## La2CoTiO6 (space group Fm-3m, cubic)
PBE results
remark: not the ground state
net magnetic moment μ: 0.30 μB per atom

## TiNiGeSi (space group Pmn21), +6.75% shear strain between [001] and [100]
LDA results
electronic DOS in a window of about ±0.2 eV centered on the Fermi energy: 0.330 states/eV per atom

## CrTiCN (space group Cm, monoclinic)
MACE-MPA-0 (machine-learned potential) results
Hill shear modulus: 130.6 GPa
Young's modulus E in the Hill approximation: 329.4 GPa
ν_H: 0.261
longitudinal sound speed in the polycrystalline material: 8.220 km s⁻¹
transverse sound velocity v_t of the polycrystalline aggregate: 4.677 km s⁻¹
Debye temperature from elastic wave velocities: 751.1 K

## Cs2RbInF6 (space group Fm-3m), -4.5% uniaxial strain along [111], other dimensions held
r²SCANh results
theoretical lowest direct bandgap: 7.871 eV

## K2TeOF4 (space group Cmcm, orthorhombic), pressure: 10 GPa
PET-OMAD-S (machine-learned potential) results
average volume per atom: 14.0 Å^3/atom
experiment: K2TeOF4 (Cmcm) at ambient pressure: volume = 17.95 Å³/atom (diffraction)

## Ta2Nb2ZrMoN6 (space group P-6, hexagonal), at the lattice parameters of Ta2Nb2VMoN6
TPSS results
electronic DOS in a window of about ±0.4 eV centered on the Fermi energy: 0.119 states/eV per atom

## CrB-type VB (space group Cmcm), +1.5% biaxial strain in the (001) plane, other dimensions held
SCAN results
electronic DOS in a window of about ±0.2 eV centered on the Fermi energy: 0.298 states/eV per atom
mean Fermi velocity ⟨v_F⟩: 3.922 10⁵ m/s

## Na2CuP (space group Cmcm), +2.4% uniaxial strain along [100]
PBEsol results
a: 8.839 Å
unit cell dimension b: 6.862 Å
c: 5.177 Å
density: 2.972 g/cm^3
mean nearest-neighbour distance: 2.609 Å
smallest first-neighbour distance of sodium: 3.002 Å
experiment: Na2CuP (Cmcm): a = 8.67, b = 6.98, c = 5.3 Å (diffraction, on the paper's own axes)